First-principles data

delafossite CuFeO2 [R-3m] by r2SCANh → V/N 11.3 Å³/atom; vs expt.: volume = 11.41 Å³/atom (diffraction)